Simulation summary

With GGA-PBEsol, we obtain for TiSn$_{3}$S$_{4}$Te$_{4}$ (C2) a mean atomic volume of 26.5 Å³/atom.
Calculations on Mn$_{2}$Co$_{3}$Si (Cmmm) with SevenNet-0 (machine-learned potential) yield a mean atomic volume of 11.5 Å³/atom.
With MACE-MPA-0 (machine-learned potential), we obtain for Mn$_{4}$ZnGaC$_{2}$ (P$\bar{6}$m2) a mean atomic volume of 11.0 Å³/atom.
With GGA-PBEsol, we obtain for LaY3Zn3Ga (R3m) (R3m order with 25% unlike pairs) a mean atomic volume of 22.7 Å³/atom.
With r²SCAN, we obtain for Al1 Co1 F6 (R-3, rhombohedral) a mean atomic volume of 11.1 Å³/atom.
With r²SCAN, we obtain for Sn$_{4}$Se$_{3}$Te (Cmmm) ((010)-plane biaxial strain: +2.4%) a mean atomic volume of 29.8 Å³/atom.
With GFN1-xTB (tight binding), we obtain for GaAl4PAs4 (R3m) a mean atomic volume of 22.0 Å³/atom.
With HSE, we obtain for Ba$_{2}$Pd$_{4}$AuBi$_{3}$ (P$\bar{4}$m2) a mean atomic volume of 25.4 Å³/atom.
Calculations on GaSnBi (I4mm) ((100)-plane biaxial strain: -1%) with PET-OMAD-S (machine-learned potential) yield a mean atomic volume of 24.9 Å³/atom.
With SCAN, we obtain for NaPbCoH$_{6}$ (F$\bar{4}$3m) a mean atomic volume of 10.3 Å³/atom.
Experimentally, Na2O (Fm-3m) has a volume of 14.25 Å³/atom (diffraction). Calculations on Na2O (Fd-3m) with r²SCAN yield a mean atomic volume of 40.9 Å³/atom.
With AM05, we obtain for CoPt$_{6}$Sn (P4/mmm) ((001)-plane biaxial strain: +2%) a mean atomic volume of 15.2 Å³/atom.
With OFR2, we obtain for TaMoIrRh (Pmmm) a mean atomic volume of 15.0 Å³/atom.
With HSE, we obtain for Pb3Hg2S5 (I4/mmm) a mean atomic volume of 24.6 Å³/atom.
In the lab, Y2OS2 (P21/c) shows a volume of 19.20 Å³/atom (293 K, diffraction). Calculations on Y$_{2}$OS$_{2}$ (P2$_{1}$/c) with GGA-PBEsol yield a mean atomic volume of 18.6 Å³/atom.
Calculations on Sc$_{4}$ZrO (C2/c) with SevenNet-0 (machine-learned potential) yield a mean atomic volume of 19.1 Å³/atom.
With GGA-PBEsol, we obtain for Zr$_{6}$GaSi (P$\bar{6}$m2) a mean atomic volume of 19.5 Å³/atom.
Calculations on LaIn$_{2}$BiTe$_{4}$ (P2/m) with vdW-DF-cx yield a mean atomic volume of 34.9 Å³/atom.
With GGA-PBEsol, we obtain for Pb$_{3}$SSe$_{2}$ (C2/m) (Immm configuration) a mean atomic volume of 27.5 Å³/atom.
With r²SCAN, we obtain for Hg$_{4}$STe$_{3}$ (P$\bar{4}$3m) ((001)-plane biaxial strain: -1.5%) a mean atomic volume of 32.8 Å³/atom.
Measurements on unstrained GeF4 (I-43m) find a volume of 16.50 Å³/atom (diffraction). Calculations on germanium tetrafluoride (C2/c) ((010)-plane biaxial strain: +1%) with vdW-DF-cx yield a mean atomic volume of 14.1 Å³/atom.
With SevenNet-0 (machine-learned potential), we obtain for LiOsBi$_{2}$O$_{6}$ (R3) a mean atomic volume of 13.2 Å³/atom.
Calculations on MoPt$_{4}$Ni$_{4}$ (I4/mmm) with EAM (force field) yield a mean atomic volume of 13.0 Å³/atom.
With HSE, we obtain for V$_{8}$CrW (C2/m) (remark: doubtful: it relaxed to a cell whose proportions differ from the given one's by over 8%) a mean atomic volume of 13.1 Å³/atom.